Computed values

An atomically thin sheet of hexagonal boron nitride (P-6m2, hexagonal) (4-layer) was studied in DFT-HSE06, where its calculated band gap equals 5.64 eV. In experiments on BN (P-6m2), the optical gap is 5.83 eV (film, 1 layer, UV-vis absorption).

Within DFT-HSE06, a wurtzite silicon carbide(10-10) slab (d_slab = 16.0 Å, hydrogen termination) is found to have a calculated band gap of 3.48 eV. Experiment gives bulk SiC (2H, P63mc) a band gap of 3.3 eV (298 K, indirect, approximate).

Within HSE06@PBE, an atomically thin sheet of 3R-tungsten disulphide (1 layer thick) (remark: doubtful: the step to a band edge, which was taken from another method's bands, may not hold here) is found to have a calculated band gap of 2.61 eV. In the lab, WS2 (R3m) shows a band gap of 2.38 eV (nanostructure, 1 layer, 295 K, scanning tunnelling spectroscopy).

orthorhombic LiC (Immm, orthorhombic) was studied in PBEsol+D3, where its calculated band gap equals 3.19 eV.